DFT results

Calculations on SrHfO3 (P4mm) with PET-OMat-S (machine-learned potential) yield a volume per atom of 14.2 Å3/atom.
As measured, CuScO2 (P63/mmc) has a volume of 12.74 Å³/atom (290 K, diffraction). With MACE-MPA-0 (machine-learned potential), we obtain for 2H-CuScO2 (P63/mmc) a volume per atom of 13.1 Å3/atom.
With DFT (r2SCAN), we obtain for Ge2ZrTiO6 (Fm-3m) a volume per atom of 12.6 Å3/atom.
When unstrained SiO2 (P3221) is measured, the volume is 12.56 Å³/atom (298 K, diffraction). With BKS (force field), we obtain for alpha-quartz SiO2 (P3221) (+2.25% uniaxial strain along [0001]) a volume per atom of 12.9 Å3/atom.
Calculations on Zn2STe (P6_3mc) (P3m1 chemical order, 50% hetero-pairs) with DFT-LDA yield a volume per atom of 22.9 Å3/atom.
As measured, NiS (R3m) has a volume of 13.96 Å³/atom (diffraction). With DFT (PBEsol), we obtain for NiS (P4_2/mmc) a volume per atom of 15.3 Å3/atom.
With DFT (PBEsol), we obtain for Al2TaBiO8 (P2) a volume per atom of 10.4 Å3/atom.
With DFT (PBEsol), we obtain for In5GaAl2N8 (Cm) a volume per atom of 13.6 Å3/atom.
Experiment gives TiB (Pnma) a volume of 10.67 Å³/atom (diffraction). With MACE-MPA-0 (machine-learned potential), we obtain for FeB-type TiB a volume per atom of 10.5 Å3/atom.
In experiments on Te (P3121), the volume is 33.94 Å³/atom (diffraction). Calculations on trigonal Te (P3_121) with MACE-MPA-0+D3(BJ) (machine-learned potential) (remark: doubtful: it relaxed to a cell whose proportions differ from the given one's by over 8%) yield a volume per atom of 30.8 Å3/atom.
With DFT (PBE), we obtain for HfZrTi2N4 (Pmmm) (biaxially strained by -0.8% in the (010) plane) a volume per atom of 10.8 Å3/atom.
With PET-MAD-S 1.6 (machine-learned potential), we obtain for In6GaAs7 (R3m) (biaxially strained by -0.5% in the (0001) plane) a volume per atom of 27.4 Å3/atom.
With DFT (PBE), we obtain for SnGeTe2 (Fd-3m) a volume per atom of 29.8 Å3/atom.
Calculations on HfZrTi2W8 (P3m1) with DFT (PBE) yield a volume per atom of 18.0 Å3/atom.
With DFT-LDA, we obtain for Li2NbOsO6 (R3) (biaxially strained by +2.4% in the (0001) plane) a volume per atom of 10.3 Å3/atom.
With PET-MAD-S 1.6 (machine-learned potential), we obtain for LiCdPtSn (F-43m) a volume per atom of 17.3 Å3/atom.
With DFT (r2SCAN), we obtain for ScGaN2 (P4/mmm) (at 3 GPa) a volume per atom of 10.4 Å3/atom.
In the lab, unstrained MnPtSn (F-43m) shows a volume of 20.48 Å³/atom (diffraction). Calculations on C1b MnPtSn (biaxially strained by +1% in the (111) plane) with DFT (PBEsol) yield a volume per atom of 19.2 Å3/atom.
Calculations on FeCo2Pt (Pmm2) (+1.6% [010] uniaxial strain) with EAM (force field) yield a volume per atom of 11.7 Å3/atom.
Calculations on Ga2AlNSb2 (P3m1) with PET-OMat-S (machine-learned potential) yield a volume per atom of 23.4 Å3/atom.
With DFT (PBE), we obtain for Ba2SrZr2SnO9 (P3m1) (at 16 GPa) a volume per atom of 13.5 Å3/atom.
With DFT-LDA, we obtain for MgCu3O4 (P-43m) (at 12 gigapascals) (remark: doubtful) a volume per atom of 10.3 Å3/atom.
With SevenNet-0 (machine-learned potential), we obtain for NiAgCo2 (P4mm) a volume per atom of 12.5 Å3/atom.
In experiments on BaTiO3 (Amm2), the volume is 12.87 Å³/atom (diffraction). Calculations on BaTiO3 (Amm2) with rigid-ion Morse (force field) (remark: doubtful) yield a volume per atom of 12.8 Å3/atom.